Computed values

[DFT-r2SCAN] AlFe3Ti2 (P6_3/mmc): E_f = -0.31 eV per atom
[DFT-r2SCAN] CoFe4As2Se2 (Cm): E_f = -0.15 eV per atom
[DFT-r2SCAN] Al5Ga2Co8Y9 (Pm): bulk modulus B = 74 GPa
[DFT-r2SCAN] monazite-type ThSiO4: E_f = -3.61 eV per atom [measured: formation enthalpy -2110.8 kJ/mol (huttonite, 298.15 K)]
[DFT-r2SCAN] Nb4Ta2Ca5RbO19 (Pmc2_1): area-weighted mean surface energy from the Wulff construction = 0.54 J/m^2, relative area of the most exposed facet family in the Wulff construction = 70 %, degree of flatness of the equilibrium particle shape = 4.12, elongation of the Wulff shape = 1.05, ΔEf (5 nm particle) = -3.017 eV per atom
[DFT-r2SCAN] Sc3SiB6 (Pmma): E_compound − E_competing phases = 60 meV per atom, electronic density of states at the Fermi level N(EF) = 0.28 per eV per atom
[DFT-HSE06] Cu31DyO48 (R3) (remark: 4f moments left out; the magnetic order is undecided): largest local moment = 1.05 Bohr magnetons, μ_0M_s = 0.03 T
[DFT-r2SCAN] ZnSiAs2 (P-42c), (211) face: surface energy = 0.82 J/m^2
[band alignment (HSE06, as a correction to r2SCAN)] MgLu2GeO6 (P2_1/c), (11-2) face, against: GaAs: HSE06 conduction band offset relative to GaAs = 2.31 eV, Ev(GaAs) − Ev at the HSE06 level = 2.89 eV, limiting energy barrier from GaAs at the lowest-energy facet with the HSE06 hybrid functional = 2.31 eV
[DFT-r2SCAN] PbLi2O2 (I4/mmm): density ρ = 7.54 g/cm³, E_compound − E_competing phases = 179 meV per atom, cohesive energy = 3.82 eV per atom
[DFT-r2SCAN] MnPbO3 (R-3): largest local moment = 2.47 Bohr magnetons, μ_0M_s = 0.00 T, energy advantage of parallel spin alignment over the best alternative arrangement = -8.7 meV per magnetic atom
[DFT-r2SCAN] Ga3Sc2Dy3O12 (P1): bulk modulus B = 197 GPa
[DFT-r2SCAN] CrAg7O12 (F-43m), (110) face, no spin: work function = 6.18 eV
[DFT-r2SCAN] AgV4Ti (P4/nmm): density ρ = 6.79 g/cm³, E_compound − E_competing phases = 17 meV per atom, cohesive energy = 4.37 eV per atom, electronic density of states at the Fermi level N(EF) = 1.16 per eV per atom
[SCAN] Li3Mg2Zn2NbS8 (P-4): V/N = 21.2 A^3/atom
[HSE06 with spin-orbit coupling] ordered W0.75Mo0.25S2 (P-6m2): computed E_gap = 1.28 eV [measured: W0.75Mo0.25S2 (alloy, P63/mmc): band gap 2.27 eV (1 layer, 300 K, scanning tunnelling spectroscopy)]
[DFT-r2SCAN] Ca6SiO8 (Fm-3m): computed Eg^dir = 3.43 eV
[DFT-r2SCAN] Cd2Na3SbO6 (C2/m): G = 50 GPa, modulus of elasticity = 127 GPa
[DFT-r2SCAN] TaTi7O16 (P-42m): magnetization M = 0.00 μ_B/atom
[DFT-PBEsol] Hf5Y2La3N10 (C2/m): computed E_gap = 0.00 eV
[r2SCAN+U] Fe5RhB2O12 (P21/m): G = 96 GPa, modulus of elasticity = 249 GPa
[DFT-r2SCAN] rock-salt CaSe (Fm-3m): computed E_gap = 2.52 eV [measured: band gap 3.85 eV (NaCl type, single crystal, 2 K, indirect, X conduction band to Gamma valence band)]
[DFT-r2SCAN] Cu3AgI4 (R3m), (11-20) face: surface energy = 0.10 J/m^2
[DFT-r2SCAN] HfSc4Pb2O12 (P1), neutral O vacancy: vacancy-induced change in total magnetic moment = 0.00 Bohr magnetons
[DFT-HSE06] TaGaO4 (I4_1md): computed E_gap = 4.05 eV [measured: TaGaO4 (P2/c): band gap 4.61 eV (powder, diffuse reflectance)]
[RPBE] Bi8ZnNi7Mg8 (F-43m), (111) face (remark: relaxed again to a volume 8% larger than its try's): RPBE-calculated hydrogen adsorption energy ΔE_H* = -0.44 eV
[DFT-HSE06] ErCsS2 (R-3m) (remark: 4f levels left out): computed Eg^dir = 3.71 eV, computed energy gap including spin-orbit interaction = 2.98 eV
[r2SCAN+rVV10] YbBaS2 (R-3m): density ρ = 5.92 g/cm³, E_compound − E_competing phases = 59 meV per atom, cohesive energy = 5.07 eV per atom
[DFT-r2SCAN] BiAgO2 (C2/c): bulk modulus B = 26 GPa
[DFT-r2SCAN] Re2Hf (P6_3/mmc): magnetization M = 0.00 μ_B/atom
[DFT-r2SCAN] AgCu4Er (F-43m), (111) face: molecular CH4 adsorption energy (DFT, r2SCAN) = -0.20 eV
[DFT-r2SCAN] BiAuNb6 (Cmcm): magnetization M = 0.00 μ_B/atom